Within LDA, Cd6Se5Te [R3, No. 146] (-2% [0001] uniaxial strain) is found to have an average strain perpendicular to the loading direction of 0.654 %.

Within PET-MAD-S 1.6 (machine-learned potential), Zn2C [Fm-3m, No. 225] is found to have a bulk modulus K of 151 GPa.

Measurements on NaFeO2 (R-3m) find a saturation moment per atom of 1.25 μB (in a saturating field, pulsed-field magnetization to 25 T). NaFeO2 [C2/m] was studied in LDA+U, where its magnetic moment equals 0.0 Bohr magnetons per atom.

Measurements on PbTe (Fm-3m) find a smallest direct gap of 0.32 eV (rocksalt, 300 K). Within HSE06@PBE, rock-salt PbTe is found to have a theoretical min. direct gap of 1.141 eV.